Computed values

InGaO3 (indium gallium oxide) (space group R-3, rhombohedral) by r2SCAN+rVV10 (remark: without LO-TO splitting) -> highest-frequency Γ mode without LO–TO splitting 667 cm-1
MgGeSSe (space group R3m) by PET-MAD-S 1.6 (machine-learned potential) (remark: without LO-TO splitting) -> highest-frequency Γ mode without LO–TO splitting 266 cm-1
PtPdGe2 (platinum palladium germanide) (space group Pmc21, orthorhombic) by PET-OMAD-S (machine-learned potential) (remark: without LO-TO splitting) -> highest-frequency Γ mode without LO–TO splitting 241 cm-1
magnesium oxide (space group P42/mnm, tetragonal) by LDA (remark: without LO-TO splitting) -> highest-frequency Γ mode without LO–TO splitting 624 cm-1 [lab value: MgO (rocksalt, Fm-3m): highest zone-centre phonon 396.5 cm⁻¹ (single crystal, 295 K, infrared reflectance)]
HgZn4As3 (mercury zinc arsenide) (space group P4/mmm, tetragonal) by optB88-vdW (remark: without LO-TO splitting) -> highest-frequency Γ mode without LO–TO splitting 207 cm-1
HgZnSe2 (mercury zinc selenide) (space group P3m1, trigonal) by SevenNet-l3i5 (machine-learned potential) (remark: without LO-TO splitting) -> highest-frequency Γ mode without LO–TO splitting 200 cm-1
T2-Ta5B2Si by PET-OMat-S (machine-learned potential) (remark: without LO-TO splitting) -> highest-frequency Γ mode without LO–TO splitting 577 cm-1
Sc3SnGe (scandium tin germanide) (space group Pm-3m, cubic) by PET-OMat-S (machine-learned potential) (remark: without LO-TO splitting) -> highest-frequency Γ mode without LO–TO splitting 386 cm-1
TiNbRu2 (space group Fm-3m) by LDA (remark: without LO-TO splitting) -> highest-frequency Γ mode without LO–TO splitting 217 cm-1
In2GaPAs2 (space group I-4m2, tetragonal) by LDA (remark: without LO-TO splitting) -> highest-frequency Γ mode without LO–TO splitting 320 cm-1
Cu2InAlO4 (copper indium aluminum oxide) (space group P-3m1, trigonal) by PBE (remark: without LO-TO splitting) -> highest-frequency Γ mode without LO–TO splitting 719 cm-1
dhcp aluminum (space group P63/mmc, hexagonal) by PET-MAD-S 1.6 (machine-learned potential) (remark: without LO-TO splitting) -> highest-frequency Γ mode without LO–TO splitting 339 cm-1
Ga2Al2P3As (space group Amm2, orthorhombic), +2.4% uniaxial strain along [010] by PBE (remark: without LO-TO splitting) -> highest-frequency Γ mode without LO–TO splitting 410 cm-1
BaPbZr2O6 (barium lead zirconium oxide) (space group Amm2, orthorhombic) by MACE-MPA-0+D3(BJ) (machine-learned potential) (remark: without LO-TO splitting) -> highest-frequency Γ mode without LO–TO splitting 722 cm-1
WVO4 (tungsten vanadium oxide) (space group I-4m2, tetragonal) by PET-OMat-S (machine-learned potential) (remark: without LO-TO splitting) -> highest-frequency Γ mode without LO–TO splitting 630 cm-1
NbMoCr2N2 (niobium molybdenum chromium nitride) (space group P4mm, tetragonal) by PET-OMat-S (machine-learned potential) (remark: without LO-TO splitting) -> highest-frequency Γ mode without LO–TO splitting 571 cm-1